DFT results

At the DFT (PBEsol) level, NaLiZnO2 [C2/m] shows a formation energy of -1.6 eV/atom.
At the r2SCAN meta-GGA level, Nb8BC3 [C2/m] shows a formation energy of -0.6 eV/atom.
According to SevenNet-0 (machine-learned potential), a freestanding sheet of SrPbZn2O2S2 [P3m1] (thickness 1 layer) (remark: doubtful: it includes the strain energy of another functional's geometry) has a formation energy of -1.2 eV/atom.
At the mBEEF level, Mg3HgTe2Se2 [Cmm2] shows a formation energy of -1.0 eV/atom.
At the rev-vdW-DF2 level, AsSeCl [P3m1] shows a formation energy of -0.5 eV/atom.
According to DFT-LDA, Zr2CoNiPd2Ge3 [Amm2] (remark: doubtful: it includes the strain energy of another functional's geometry) has a formation energy of -0.6 eV/atom.
According to r2SCAN meta-GGA, Ti2IrSi2 [P4/mbm] has a formation energy of -1.0 eV/atom.
According to MACE-MPA-0 (machine-learned potential), AgIn4Bi [Pm] has a formation energy of 0.0 eV/atom.
According to SOGGA11, fergusonite YTaO4 [C2/c] has a formation energy of -2.9 eV/atom. Measurements on YTaO4 (C2/c) find a formation enthalpy of -2067 kJ/mol, or -3.571 eV/atom (powder, 298 K, oxide melt solution calorimetry).
At the r2SCAN meta-GGA level, CsHg2GaTe4 [I222] shows a formation energy of -0.5 eV/atom.
According to PET-MAD-S 1.6 (machine-learned potential), Rh3In [Pmmn] has a formation energy of -0.2 eV/atom.
At the DFT-LDA level, MgLaCu2Ga2 [P-3m1] (remark: doubtful: it includes the strain energy of another functional's geometry) shows a formation energy of -0.4 eV/atom.
At the rev-vdW-DF2 level, YHBrI [R3m] shows a formation energy of -1.6 eV/atom.
According to MACE-MPA-0 (machine-learned potential), HfZrTi4N6 [Cm] has a formation energy of -1.7 eV/atom.
At the HSE06 hybrid DFT level, SrYAu2Zn2 [P-3m1] (remark: doubtful: it includes the strain energy of another functional's geometry) shows a formation energy of -0.6 eV/atom.
At the PET-OMat-S (machine-learned potential) level, Ba5Mg [C2/m] shows a formation energy of 0.0 eV/atom.
According to optB88-vdW, Pt8Sn [I4/mmm] (remark: doubtful: it includes the strain energy of another functional's geometry) has a formation energy of -0.1 eV/atom.
According to r2SCAN meta-GGA, Mn3ReAl2 [Amm2] has a formation energy of -0.1 eV/atom.
According to r²SCAN-L, A15 Nb3Pt has a formation energy of -0.4 eV/atom.
At the MACE-MPA-0 (machine-learned potential) level, Nb2CrW2 [C2/m] shows a formation energy of 0.0 eV/atom.
According to TPSS, BaSrCa2Te8 [P422] (remark: doubtful: it includes the strain energy of another functional's geometry) has a formation energy of -1.2 eV/atom.
According to DFT-LDA, V4Cr5 [I4/mmm] (remark: doubtful: it includes the strain energy of another functional's geometry) has a formation energy of -0.1 eV/atom.
According to PET-OMAD-S (machine-learned potential), Tl7InTe4 [P3m1] has a formation energy of -0.2 eV/atom.
At the PET-MAD-S 1.6 (machine-learned potential) level, B4PAs2Sb [Cm] shows a formation energy of 0.0 eV/atom.